formula; symmetry; case; theory; remark; B_0 [GPa]; measured
ZB GaAs; -; -; optB88-vdW; -; 59; bulk modulus = 75 GPa (cubic)
Hf3N4; I-43d; -; GGA-PBEsol; -; 136; Hf3N4 (phase not stated): bulk modulus = 227 GPa
NbVC2; P-6m2; -; PET-OMat-S (machine-learned potential); -; 292; -
Co; Fm-3m; -; r²SCAN; -; 208; bulk modulus = 187 GPa (fcc)
AlNa3GeSe; Ima2; -; SevenNet-0+D3(BJ) (machine-learned potential); -; 22; -
Ni5Co3Si3Ge; Pm; -; PET-OMat-S (machine-learned potential); -; 195; -
PbSi5N8; Pm; -; GFN1-xTB (tight binding); -; 145; -
MoWSe2Te2; P-6m2; -; optB88-vdW; -; 43; -
NiCoFe6; Amm2; -; PET-OMat-S (machine-learned potential); -; 160; -
rocksalt InN; -; on the lattice of HfN; GGA-PBE; doubtful; 265; unstrained InN (rocksalt, Fm-3m): bulk modulus = 170 GPa
ZnHgCd2S4; P3m1; P3m1 order with 30% unlike pairs; Stillinger-Weber (force field); -; 73; -
Zr2LaKO6; Pmm2; -; MACE-MPA-0 (machine-learned potential); -; 131; -
Pt2GeSi; P21/m; -; PET-OMat-S (machine-learned potential); -; 154; -
bcc Ta; -; -; GGA-PBEsol; -; 211; bulk modulus = 191.6 GPa (single crystal, resonant ultrasound spectroscopy)
NbTa5N6; Cm; -; PET-MAD-S 1.6 (machine-learned potential); -; 273; -
Ta2SnMnO8; C2/m; -; PET-OMat-S (machine-learned potential); -; 57; -
Janus SnSSe; P3m1; -; PET-OMAD-S+D3(BJ) (machine-learned potential); -; 43; -
Ge4Sn; I-4m2; -; GFN1-xTB (tight binding); -; 68; -
InSc2N3; P-3m1; on the lattice of YSc2N3; PET-MAD-S 1.6+D3(BJ) (machine-learned potential); -; 156; -
Al8C3Sn3; C2/m; -; PET-OMat-S (machine-learned potential); -; 70; -
fcc Ni; -; -; RPBE; -; 180; bulk modulus = 188 GPa (fcc, 0 K)
ScInAg2O4; P-3m1; -; MACE-MPA-0 (machine-learned potential); -; 107; -
Al2Sc; Fd-3m; on the lattice of ScCo2; GGA-PBEsol; -; 276; -
rutile (TiO2); -; -; GGA-PBE; -; 208; bulk modulus = 213 GPa (Hill average of measured elastic constants)